Computed values

AgCu2SbSe4 (space group I-42m)
functional: PET-MAD-S 1.6 (machine-learned potential)
elastic constant C44: 20.66 GPa
Poisson's ratio (Hill average): 0.379
longitudinal speed of sound in a polycrystal: 3.708 km/s
transverse speed of sound in a polycrystal: 1.636 km/s
elastic Debye temperature: 190.1 K

TaWMoP3 (space group R3)
functional: LAK
energy of formation: -0.6 eV per atom

wurtzite InP, +3% shear strain between [11-20] and [0001]
functional: PBEsol
remark: without LO-TO splitting
top optical phonon: 329 cm⁻¹
experimental value: InP (F-43m): highest zone-centre phonon = 304 cm⁻¹ (at room temperature, by Raman scattering, on a single crystal)

PbO (space group Pnma, no. 62), -1% biaxial strain in the (100) plane
functional: LDA
calculated smallest direct gap: 1.853 eV
experimental value: unstrained PbO (P4/nmm): smallest direct gap = 2.84 eV (300 K, optical absorption)

BeZnTe2 (space group P-4m2, no. 115), -0.8% uniaxial strain along [110]
functional: HSE06
calculated band gap: 2.5 eV

Tl2ZnGeS4 (space group I-42m, no. 121)
functional: evGW0@PBEsol
calculated band gap: 1.6 eV

InAlB2SbP3 (space group Pmm2, no. 25)
functional: PET-MAD-S 1.6 (machine-learned potential)
longitudinal speed of sound in a polycrystal: 6.136 km/s
transverse speed of sound in a polycrystal: 3.453 km/s
elastic Debye temperature: 433.2 K

Ga5N3As2 (space group R3m, no. 160), at 2.5 GPa
functional: HSE06
volume: 15 Å³ per atom